Computed values

ordered YFe2Si1.5Ge0.5 (space group Amm2) ((001) in-plane biaxial strain of +2.4%) was studied in DFT (r2SCAN), where its average volume per atom equals 15.4 Å³ per atom.

Within PET-OMat-S (machine-learned potential), WRb2O2F4 (space group C2/m) is found to have an average volume per atom of 18.2 Å³ per atom.

Within DFT-PBEsol, PbGa2MgN4 (space group I-42m) is found to have an average volume per atom of 13.1 Å³ per atom.

ordered Sn0.75Si0.25 (space group Pmma) was studied in DFT (LDA), where its average volume per atom equals 29.2 Å³ per atom.

SrPdAlSi2 (space group I-4m2) was studied in DFT-PBEsol, where its average volume per atom equals 18.2 Å³ per atom.

InCdPS (space group R3m) was studied in r2SCAN0, where its average volume per atom equals 25.2 Å³ per atom.

Ga2Hf (space group Cmcm) was studied in HSEsol+SOC, where its average volume per atom equals 17.4 Å³ per atom. As measured, Ga2Hf (I41/amd) has a volume of 17.36 Å³/atom (diffraction).

Within hybrid DFT (HSE06), W2Nb2CN3 (space group Pmm2) is found to have an average volume per atom of 10.5 Å³ per atom.